Computed values

1. orthorhombic TiAsTe in Immm, (010) facet: DFT (PBEsol) work function 4.89 eV
2. monoclinic In7LuSe20 in Cm: r2SCAN+rVV10 ρ 5.46 g cm⁻³, formation energy ΔEcp relative to the most competing phases 80 meV atom⁻¹, cohesive energy 3.28 eV per atom
3. triclinic Cr7YNd8O24 in P-1, (1-10) facet: r2SCAN+U γ_surf 1.56 J m-2
4. tetragonal InAgS2: HSE06 hybrid DFT computed Eg^dir 1.47 eV [measured: band gap 1.87 eV (300 K)]
5. tetragonal AlFe8 in I4/mmm, (110) facet: r2SCAN meta-GGA E_ads(F) from r2SCAN -1.438 eV
6. Ga2Si2O7 in P21/c: r2SCAN+rVV10 ρ 4.29 g cm⁻³, formation energy ΔEcp relative to the most competing phases 28 meV atom⁻¹, cohesive energy 5.85 eV per atom
7. BaPtGaSn2 in I4mm, (112) surface: r2SCAN meta-GGA (remark: on the Ga side of (112), O next to Ba and Ga, H to Pt) activation barrier Ea for H2O(ads) dissociation calculated with the r2SCAN functional 0.67 eV, energy barrier for dissociating gaseous H2O on the surface (r²SCAN) 0.08 eV, r2SCAN dissociative adsorption energy of H2O (adjacent fragments) -0.78 eV, transition-state (TS) energy for H2O splitting at the r2SCAN level 0.077 eV
8. triclinic Ga8PbSi7O28 in P1: HSE06 hybrid DFT computed VBM–CBM gap 4.27 eV
9. tetragonal TiSmNaO4 in P4/nmm: r2SCAN meta-GGA average volume per atom 12.7 Å3/atom
10. orthorhombic GaFeGe in Fddd: r2SCAN meta-GGA ρ 7.53 g cm⁻³, formation energy ΔEcp relative to the most competing phases 106 meV atom⁻¹, cohesive energy 3.76 eV per atom, electronic DOS g(EF) 0.48 per eV per atom
11. orthorhombic Co3Mn2Si in Cmmm, (010) facet: RPBE oxygen adsorption energy calculated with the RPBE functional -0.51 eV
12. cubic Sc2GeTe4 in Fd-3m: r2SCAN+rVV10 net magnetization 0.00 Bohr magnetons per atom
13. ZnBeO2 in I-42d, (110) surface: r2SCAN+rVV10 γ_surf 1.54 J m-2
14. triclinic ZrIn16Sc15S48 in P1: r2SCAN+rVV10 heat of formation -1.42 eV per atom
15. tetragonal Mo3Si4 in I4/mmm, dilute limit of Ca doping: DFT (PBEsol) E_sol(Ca) 2.62 eV, ΔH_sol(Ca) at saturation 3.03 eV, volume change per Ca solute atom 10.8 Å^3
16. monoclinic BiLaOS2: HSE06 hybrid DFT computed Eg^dir 1.25 eV [measured: BiLaOS2 (tetragonal layered, CeOBiS2 type, P4/nmm): band gap 1.0 eV (powder, diffuse reflectance)]
17. cubic Mg8Se7S in F-43m: r2SCAN meta-GGA ρ 3.13 g cm⁻³, formation energy ΔEcp relative to the most competing phases 12 meV atom⁻¹, cohesive energy 3.63 eV per atom
18. anti-Th3P4-type Bi3Nd4: r2SCAN meta-GGA B0 56 GPa
19. tetragonal LaGeSi in I41md: r2SCAN meta-GGA net magnetization 0.00 Bohr magnetons per atom
20. tetragonal BaNi2As2 in I4/mmm, (105) surface, no spin: r2SCAN meta-GGA γ_surf 0.68 J m-2
21. monoclinic Cu2SiTe3 in Cc, (010) facet: r2SCAN meta-GGA γ_surf 0.39 J m-2
22. hexagonal Ru3Sc3BP2 in P-62m: r2SCAN meta-GGA heat of formation -1.15 eV per atom
23. orthorhombic CdSO4 in Cmcm: r2SCAN meta-GGA net magnetization 0.00 Bohr magnetons per atom
24. hexagonal AuLaGe in P63mc, (10-13) facet: r2SCAN meta-GGA γ_surf 1.12 J m-2
25. Y4PtTe in P21/m: r2SCAN meta-GGA ρ 6.67 g cm⁻³, formation energy ΔEcp relative to the most competing phases 42 meV atom⁻¹, cohesive energy 5.08 eV per atom
26. trigonal La2O2Se in P-3m1: r2SCAN meta-GGA computed Eg^dir 2.90 eV
27. TaNb4C5 in R-3m: r2SCAN meta-GGA average volume per atom 11.2 Å3/atom
28. zinc blende ZnPo: r2SCAN+rVV10 B0 45 GPa
29. monoclinic CsBSe3 in P21/c: r2SCAN meta-GGA position of the hole polaron level relative to the valence band edge 0.62 eV, hole self-trapping energy 0.13 eV
30. trigonal PdF3 in P321: r2SCAN meta-GGA ρ 4.77 g cm⁻³, formation energy ΔEcp relative to the most competing phases 69 meV atom⁻¹, cohesive energy 3.10 eV per atom, electronic DOS g(EF) 0.23 per eV per atom
31. MgAl2As2 in R-3m, (10-17) surface: r2SCAN meta-GGA γ_surf 0.68 J m-2
32. tetragonal Rh2Mg4La in P42/mnm: r2SCAN meta-GGA average volume per atom 20.5 Å3/atom